At the r2SCAN level, K4PtO4 in C2/m shows a net spin moment of 0.00 Bohr magnetons per atom.
At the r2SCAN level, Co₄Ni₃Pt in R-3m shows a site magnetic moment (max.) of 2.02 μB, a saturation magnetisation μ_0M_s of 1.28 T, a magnitude of the spin polarization at the Fermi level of 65 % and an energy gain of the FM state over the most stable alternative spin configuration of 107.4 meV per magnetic atom.
According to r2SCAN, Li₇Rh in P2₁/m has a net spin moment of 0.00 Bohr magnetons per atom.
At the PBE level, Al₂CaO₆Si in C2 shows a net spin moment of 0.00 Bohr magnetons per atom.
According to r2SCAN, AgF₄Hg in I4/mcm has a net spin moment of 0.00 Bohr magnetons per atom.
At the r²SCAN+U level, K2SnF6 in Fm-3m shows a mass density of 3.45 g/cc.
According to HSE06, La₂S₂Se in Pnma has a calculated direct gap Eg^dir of 1.26 eV, a mass density of 5.31 g/cc and a decomposition energy ΔEd (compound minus competing phases) of 31 meV/atom.
At the r2SCAN level, K3CrMn2P3 in C2/m shows a mass density of 3.02 g/cc, a decomposition energy ΔEd (compound minus competing phases) of 20 meV/atom, an energy of cohesion of 3.12 eV/atom and a N(EF) of 0.28 per eV per atom.
At the r²SCAN+U+rVV10 level, CrWCl6 in R3 shows a net spin moment of 0.75 Bohr magnetons per atom.
At the r2SCAN level, Fe(OH)2F in Cc shows a formation energy per atom of -1.57 eV/atom.
At the r²SCAN+rVV10 level, Cl₆Cs₂Zr in Fm-3m shows a mass density of 3.45 g/cc, a decomposition energy ΔEd (compound minus competing phases) of -161 meV/atom and an energy of cohesion of 4.11 eV/atom. Experimentally, Cl6Cs2Zr (Fm-3m) has a density of 3.33 g/cm³ (cubic).
At the PBE level, AsO₄Sc in Cmmm shows a formation energy per atom of -2.09 eV/atom.
At the r2SCAN level, LiCrO2 in Fd-3m shows a mass density of 4.37 g/cc and an energy of cohesion of 5.11 eV/atom.
According to r²SCAN+rVV10, GdNaSr₂Te₄ in I-4m2 has a mass density of 5.28 g/cc and an energy of cohesion of 4.15 eV/atom.
According to r²SCAN with independent particles and HSE06's gap, at long wavelengths, Ca2MgP2 in Pnma (gap: HSE06, wavelength: 589, thickness: 500) has a zero-frequency IPA refractive index n(0) of 2.66 and a zero-frequency birefringence at the independent-particle level of 0.030.
At the PBE level, Hf2TaB6 in P6/mmm shows a shear modulus of 226 GPa and a Young's modulus of 528 GPa.
At the r2SCAN level, Ag₂O₂Zn in P4₁2₁2 shows a calculated bandgap energy of 0.53 eV.
At the r2SCAN level, AsGa shows a mass density of 5.28 g/cc and an energy of cohesion of 3.31 eV/atom. Experiment gives it a density of 5307 kg/m³ (cubic, single crystal) and a cohesive energy of 3.26 eV per atom.
According to r2SCAN, MnNi₃ in P6₃/mmc has a cell volume per atom of 11.2 A^3/atom. Measurements on MnNi3 (Pm-3m) find a volume of 11.60 Å³/atom (diffraction).
At the r²SCAN+D3 level, Bi2O2(TeO3) in P21 shows a cell volume per atom of 15.7 A^3/atom. In experiments on Bi2O2(TeO3) (Aem2), the volume is 16.48 Å³/atom (diffraction).
According to r²SCAN+U, F₆KNiRb₂ in I4/mmm has a formation energy per atom of -2.65 eV/atom.
According to r²SCAN+rVV10, Cd(OH)Cl·2H₂O in P1 has a cell volume per atom of 10.5 A^3/atom.
At the r2SCAN level, O₄SmV in P6₂22 shows a cell volume per atom of 16.6 A^3/atom. In experiments on O4SmV (I41/amd), the volume is 13.89 Å³/atom (diffraction).
According to r²SCAN+rVV10, Al₃CaLiN₄ in I4₁/a has a formation energy per atom of -1.44 eV/atom.